At the MS-B86bl level, a neutral Ir-on-Co antisite in ScIrCoB2 in I-4m2 (25-atom cell) shows a density of states within about 0.4 eV of the Fermi level of 0.448 states/eV per atom.
At the hybrid DFT (HSE06) level, Co₂Fe₃Ni₂Ru in Fmm2, no. 42 shows a density of states within about 0.4 eV of the Fermi level of 0.399 states/eV per atom, a spin polarisation near the Fermi level of -42.72 % and a largest spin moment on one atom of 3.234 μB.
According to DFT (r2SCAN), Ta2MnOs in P4/mmm has a volume of 15 Å³ per atom.
At the rMS-RPBEl level, CaCoNiSi₂ in I4̄m2, no. 119 (remark: doubtful: it includes the strain energy of another functional's geometry) shows an energy of formation of -0.5 eV per atom.
At the DFT (PBEsol) level, the (11-20) surface of Fe3Co2Ni in P3m1 (3.7 Å film) (remark: not the ground state) shows a net moment of 2.1 μB per atom.
According to MS2, GaMg₂ in P6₃/mmc, no. 194 has a volume of 20 Å³ per atom. As measured, GaMg2 (P-62c) has a volume of 20.15 Å³/atom (diffraction).
According to DFT-LDA, the (112̄0) facet of SeZn in R3m, no. 160 (4.0 Å thick) has an ionization potential of 6.3 eV. Measurements on SeZn (phase not stated) find an ionisation energy of 6.82 eV (photothreshold).
At the DFT (r2SCAN) level, the (100) facet of PtSrZn in P4/nmm, no. 129 (10.8 Å thick) shows a surface energy of 0.9 J/m².
According to PBEsol+D3(BJ), the (100) facet of Br₂Cl₄Cs₂Te in I4/mmm, no. 139 (3.8 Å thick) has an ionization potential of 6.2 eV.
At the DFT (PBEsol) level, C₉GeMo₂Si₆W₂ in Pm, no. 6 (near configuration) (remark: doubtful: the cell's symmetry or starting geometry may have kept it from a lower structure) shows an interaction energy of the pair (negative for attraction) of -0.953 eV.
According to PBEsol+DMFT, epsilon-Al₈Fe₅ has a largest lasting moment of a d shell in the paramagnet of 1.265 μB and a largest instantaneous moment of a d shell of 2.028 μB.
At the DFT (PBEsol) level, the (100) facet of Mo₂V₇ in C2/m, no. 12 (9.0 Å thick) shows a work function of 3.9 eV.
At the hybrid DFT (HSE06) level, ordered Ga₀.₆Al₀.₄As₀.₆P₀.₂Sb₀.₂ in C2, no. 5 shows an energy of mixing from Ga3Al2P4Sb and Ga3Al2As4Sb in the Imm2 structure of 3.449 meV/atom.
At the hybrid DFT (HSE06) level, the neutral F interstitial (Fᵢ) in MgO₆Zn₅ in Pm, no. 6 (24-site supercell) shows a calculated widest gap near the Fermi level of 2.752 eV and a calculated gap between filled and empty levels of 0.000 eV.
According to DFT (PBEsol), the (112̄0) facet of Co₃Rh₂ in R3̄m, no. 166 (10.3 Å thick) has a surface energy of 2.6 J/m².
At the MACE-MPA-0 (machine-learned potential) level, HfInPtRh in I4̄m2, no. 119 shows a shear modulus (Hill average) of 54.31 GPa, a Young's modulus (Hill average) of 147.7 GPa, an elastic constant C11 of 227.1 GPa, an elastic constant C12 of 122.3 GPa, an elastic constant C13 of 164.6 GPa and an elastic constant C33 of 251.9 GPa.
According to WC, a neutral N interstitial (Nᵢ) in Ca₃InN₃ in Cmcm, no. 63 (28-site supercell) has a net spin moment of the cell of 0.999 μB.
At the DFT (PBEsol) level, Cu₃Mn₃Se₈ in R3̄m, no. 166 shows a density of states within about 0.4 eV of the Fermi level of 0.571 states/eV per atom, a spin polarisation near the Fermi level of -10.22 % and a largest spin moment on one atom of 2.599 μB.
At the HSE06+D3 level, a two-dimensional crystal of SeSi in Cmc2₁, no. 36 (layer count 1) (remark: doubtful) shows a cleavage energy of 0.2 J/m².
According to DFT (PBEsol), the (100) facet of GaPt₄Zn₃ in I4/mmm, no. 139 (10.0 Å thick) has a surface energy of 1.8 J/m².
At the EV93 level, a neutral Al antisite on the Mn site (Al_Mn) (next to 6 Al, 2 Ga and 4 Mn) in ordered MnGa₀.₂₅Al₀.₇₅ in Pmmm, no. 47 (32-site supercell) shows a density of states within about 0.4 eV of the Fermi level of 0.546 states/eV per atom, a spin polarisation near the Fermi level of -32.55 %, a net spin moment of the cell of 37.22 μB and a largest spin moment on one atom of 2.676 μB.
At the DFT-LDA level, VSnSe4 in P2/m shows a density of states within about 0.4 eV of the Fermi level of 0.673 states/eV per atom, a spin polarisation near the Fermi level of 41.51 % and a largest spin moment on one atom of 0.822 μB.
At the DFT (r2SCAN) level, a neutral Al vacancy (V_Al) (next to 10 Al and 1 Co) in Al₁₂CoMn in Amm2, no. 38 (pure-element reservoirs, 28-atom supercell) shows a defect formation energy of 0.3 eV.
At the DFT (PBEsol) level, S substituting for O in UOTe in P4/nmm (1 in 8) shows a substitution energy of 4.1 eV.
According to DFT (PBEsol), a Si-on-P substitution (Si_P) (site 2 of 6) in ordered W₀.₂₅Mo₀.₇₅P₁.₅As₀.₅ in Cm, no. 8 (1 of 18 replaced) has a density of states within about 0.4 eV of the Fermi level of 0.222 states/eV per atom.
According to hybrid DFT (HSE06), the (110) facet of Mo₂NiW₃ in Amm2, no. 38 (7.8 Å thick) has a work function of 4.3 eV.
At the r2SCAN+D3(BJ) level, a Sn-on-As substitution (Sn_As) (3-fold site) in As₄Se₃ in R3̄m, no. 166 (1 of 16 replaced) shows a lattice constant a of 3.794 Å, a lattice constant c of 38.63 Å, a mean distance from the doped site to its 3 nearest neighbours of 2.677 Å and a change in volume per atom of 0.433 %.
At the MACE-MPA-0 (machine-learned potential) level, a neutral Ru antisite on the Ir site (Ru_Ir) (next to 6 La and 1 Ru) in Ir₂La₆RhRu in R3, no. 146 (pure-element reservoirs, 30-atom supercell) shows a defect formation energy of 1.2 eV.
According to DFT (PBEsol), the (100) facet of AgBaF₅ in P1̄, no. 2 (8.3 Å thick) has a calculated smallest direct gap of 1.242 eV.
At the DFT-LDA level, a neutral Sn vacancy (V_Sn) (next to 8 Ag and 4 Cu) in Ag₅Cu₆NiSn₄ in Pm, no. 6 (pure-element reservoirs, 32-atom supercell) (remark: doubtful: it includes the strain energy of another functional's geometry) shows a defect formation energy of 1.3 eV.
At the TASK level, Ti substituting for Li (site 2 of 2) in hexagonal LiO in P63/mmc (1 in 16) shows a net spin moment of the cell of 3 μB and a largest spin moment on one atom of 0.440 μB.
According to hybrid DFT (HSE06), InIr in C2/m, no. 12 has a density of states within about 0.2 eV of the Fermi level of 0.390 states/eV per atom.